First-principles data

At the r2SCAN0 level, MgHgSi2P4 (I-4) shows an atomic volume of 20.6 Å³ per atom.
According to PBE0@PBE, a two-dimensional crystal of Ag2BrI (P63mc) (2 monolayers) has a theoretical VBM–CBM gap of 3.05 eV.
At the DFT-PBEsol level, a neutral O interstitial in Y6ZrO12 (R-3) (38-atom supercell, referenced to the pure elements) shows a formation energy of 0.35 eV.
At the DFT-r2SCAN level, a neutral Mg interstitial in Mg2Cd3S4Te (R3m) (40-atom supercell, referenced to the pure elements) shows a formation energy of 2.34 eV.
According to DFT-r2SCAN, P substituting for O in rutile VO2 (1 in every 16 substituted) has a DOS within ~0.4 eV of EF of 0.290 states/eV per atom, a DOS spin polarization near EF of 94.26 %, a total magnetic moment per cell of 7 μ_B and a maximum local spin moment of 1.102 μ_B.
According to DFT-HSE06, the (110) facet of Sc2PdCu (P4/mmm) (t_film = 9.2 Å) (remark: doubtful) has a DOS within ~0.2 eV of EF of 0.568 states/eV per atom.
At the DFT-PBEsol level, the (001) facet of RuSeTe (P213) (t_film = 12.3 Å) shows a γ_surf of 1.10 J m-2.
At the DFT-PBEsol level, Nb3ZnMgIn (I4/mmm) shows a formation energy per atom of 0.00 eV atom⁻¹.
At the DFT-r2SCAN level, SrCaPb2Te4 (P2/m) shows a unit-cell edge length a of 8.020 Å, a cell parameter along the b axis of 4.630 Å and a lattice parameter c of 8.051 Å.
At the DFT-PBEsol level, a neutral Zn monovacancy in AlB2-type ScZn2 (periodic cell with 36 atoms) shows a DOS within ~0.4 eV of EF of 0.730 states/eV per atom.
At the vdW-DF2 level, Mg2MnIr5B2 (P4/mbm) (remark: not the ground state) shows a DOS within ~0.4 eV of EF of 0.370 states/eV per atom, a DOS spin polarization near EF of 32.05 % and a maximum local spin moment of 2.951 μ_B.
According to DFT-PBEsol, the (010) facet of Ti3Ir2NiIn2Al (Amm2) (t_film = 12.6 Å) has a DOS within ~0.2 eV of EF of 0.792 states/eV per atom.
At the AM05 level, a (11-20) film of BaLaAu4 (about 7 Å thick (on the ordered crystal's own axes)) (remark: doubtful) shows a DOS within ~0.2 eV of EF of 0.514 states/eV per atom.
At the DFT-PBEsol level, a neutral K interstitial in K2NaAg3C6N6 (P-31m) (periodic cell with 54 atoms) shows a theoretical widest gap in the density of states around EF of 2.326 eV and a theoretical E_LUMO − E_HOMO of 0.000 eV.
According to r2SCAN+D3(BJ)-ATM, the (10-10) facet of BaO (P63/mmc) (t_film = 11.7 Å) has a γ_surf of 0.57 J m-2.
At the DFT-PBEsol level, Hg2Zn2S3Se (Cm) shows a formation energy per atom of -0.47 eV atom⁻¹.
At the r2SCAN+D3(BJ) level, a neutral S monovacancy in chalcopyrite CuTlS2 (I-42d) (32-atom supercell, referenced to the pure elements) shows a formation energy of 1.14 eV.
At the SG4 level, Zn4NiP7 (P1) (intermediate pair configuration) (remark: doubtful: it includes the strain energy of another functional's geometry) shows an E_int of the pair (< 0 for attraction) of -0.834 eV.
At the DFT-PBEsol level, ScZrZn2 (Cmcm) shows a DOS within ~0.2 eV of EF of 0.862 states/eV per atom, a Voigt–Reuss–Hill shear modulus of 43.77 GPa, an E_Hill of 114.5 GPa, a VRH Poisson's ratio of 0.308, a longitudinal acoustic velocity (polycrystalline average) of 5.050 km s⁻¹ and a polycrystalline transverse sound velocity of 2.657 km s⁻¹.
At the SOGGA level, a neutral Mo monovacancy (site 1 of 2) in TaWMo2N4 (C2) (periodic cell with 24 atoms) shows a DOS within ~0.4 eV of EF of 0.347 states/eV per atom.
At the DFT-HSE06 level, BaPt2As2 (I4/mmm) shows a DOS within ~0.4 eV of EF of 0.382 states/eV per atom.
According to DFT-HSE06, Si substituting for Pb in β-PbO (Pbcm) (1 in every 16 substituted) has a theoretical widest gap in the density of states around EF of 1.549 eV and a theoretical E_LUMO − E_HOMO of 1.320 eV. Experiment gives undoped PbO (massicot (β), Pbcm) a band gap of 2.8 eV (approximate value).
At the DFT-PBEsol level, the (100) surface of In4AlAsSb4 (Imm2) (9.0 Å film) shows an electron affinity of 3.99 eV.
At the MS-PBEl level, a (010)-cut slab of Pt5In (film thickness ~8 Å, {110}-oriented with respect to the parent cubic axes, Pd in place of the outermost Pt) shows a DOS within ~0.2 eV of EF of 1.200 states/eV per atom.
According to HSE12s+SOC, ZrW2O8 (P-3m1) has an electron effective mass m* of 0.79 m_e.
According to DFT-r2SCAN, the (11-20) surface of K2SiH6 (P-3m1) (7.9 Å film) has an ionization potential (IP) of 3.93 eV.
At the PET-MAD-S 1.6 (machine-learned potential) level, MgCdSeTe (Cc) (remark: without LO-TO splitting) shows an ω_max(Γ) of 283 cm^-1.
At the TASK level, the (100) facet of Cs2PbBr4 (C2/m) (t_film = 12.5 Å) shows an electron affinity of 1.15 eV.
According to DFT-HSE06, Y substituting for Ti in C11b Ti2Pd (1 in every 18 substituted) has a substitution energy of 1.08 eV.
According to N12-SX, the (001) surface of IrSb2 (P21/c) (12.2 Å film) has a theoretical VBM–CBM gap of 0.00 eV. In experiments on bulk IrSb2 (P21/c), the band gap is 0.98 eV (polycrystal, from high-temperature transport measurements).
At the vdW-DF3-opt1 level, YRuP (P-62m) shows a DOS within ~0.4 eV of EF of 0.349 states/eV per atom.
According to DFT-r2SCAN, the (110) facet of WSTe (F-43m) (t_film = 9.0 Å) has a mean nearest-neighbour distance of 2.477 Å, a height difference between the highest and lowest nuclei in the film of 7.851 Å and a closest atom–atom distance of 2.254 Å.